At the SevenNet-l3i5 (machine-learned potential) level, rhombohedral MgGeO<sub>2</sub> [R-3m] shows a bulk modulus of 186 GPa.

According to DFT (PBEsol), trigonal ZrSiC<sub>2</sub> [P3m1] (+2.4% uniaxial strain along [11-20]) has a bulk modulus of 158 GPa.

At the DFT (PBEsol) level, tetragonal WTiN [P4/nmm] shows a bulk modulus of 257 GPa.

At the DFT (PBE) level, fcc Au shows a bulk modulus of 140 GPa. Measurements on it find a bulk modulus of 166 GPa (approximate).

According to DFT (PBEsol), cubic MgO [Fm-3m] (-1.5% biaxial strain in the (001) plane) has a bulk modulus of 171 GPa. In experiments on unstrained MgO (NaCl-type cubic, Fm-3m), the bulk modulus is 160 GPa (powder, 300 K, synchrotron XRD in diamond-anvil cell).

According to DFT (PBEsol), HfTiN2 [P-6m2] has a bulk modulus of 279 GPa.

According to PET-OMAD-S (machine-learned potential), cubic Ta [Im-3m] (at 12 GPa) has a bulk modulus of 220 GPa. Measurements on Ta (Im-3m) at ambient pressure find a bulk modulus of 205.7 GPa (isothermal, piston-cylinder compression).

According to PET-OMat-S (machine-learned potential), NbZr2TiN4 [P4/mmm] has a bulk modulus of 256 GPa.

At the PET-OMAD-S (machine-learned potential) level, cubic ordered LaSb<sub>0.25</sub>P<sub>0.75</sub> [Pm-3m] shows a bulk modulus of 76 GPa.

At the DFT-LDA level, trigonal AlGaScN<sub>3</sub> [P3m1] shows a bulk modulus of 256 GPa.

According to DFT (PBEsol), tetragonal ordered Cd<sub>0.5</sub>Zn<sub>0.5</sub>Se [P-4m2] (-2% uniaxial strain along [001]) has a bulk modulus of 60 GPa.

According to DFT (PBEsol), trigonal AlBP<sub>2</sub> [P3m1] has a bulk modulus of 108 GPa.

At the DFT (PBEsol) level, rock-salt YSe [Fm-3m] shows a bulk modulus of 88 GPa. Experiment gives it a bulk modulus of 82 GPa (powder, high-pressure energy-dispersive XRD).

According to PET-OMAD-S (machine-learned potential), orthorhombic MgTe [Cmc2<sub>1</sub>] has a bulk modulus of 36 GPa.

According to DFT (PBEsol), CaPb3 [Pm-3m] has a bulk modulus of 44 GPa.

According to DFT (PBEsol), trigonal ordered Cd<sub>0.5</sub>Mg<sub>0.5</sub>S [P3m1] has a bulk modulus of 60 GPa.

At the DFT (PBEsol) level, hexagonal WHfN<sub>2</sub> [P-6m2] shows a bulk modulus of 321 GPa.

According to DFT (PBEsol), Ga2AlNAs2 [I-4m2] has a bulk modulus of 91 GPa.

At the DFT-LDA level, cubic ScN shows a bulk modulus of 229 GPa. In experiments on it, the bulk modulus is 221 GPa (powder, synchrotron XRD in a diamond anvil cell to 53.9 GPa).

At the DFT (PBEsol) level, rhombohedral LiAsF<sub>6</sub> [R-3] shows a bulk modulus of 18 GPa.

According to DFT (PBEsol), zinc-blende AlAs [F-43m] (+3% uniaxial strain along [001]) has a bulk modulus of 69 GPa. When unstrained AlAs (F-43m) is measured, the bulk modulus is 74 GPa (X-ray diffraction in a diamond anvil cell).

According to DFT (PBEsol), B1 RbBr has a bulk modulus of 14 GPa. Measurements on it find a bulk modulus of 13.8 GPa.

According to DFT (PBEsol), CsCl-type LaTl [Pm-3m] has a bulk modulus of 54 GPa.

At the DFT (PBEsol) level, tetragonal ordered Ta<sub>0.5</sub>Nb<sub>0.5</sub>B [P4/mmm] shows a bulk modulus of 259 GPa.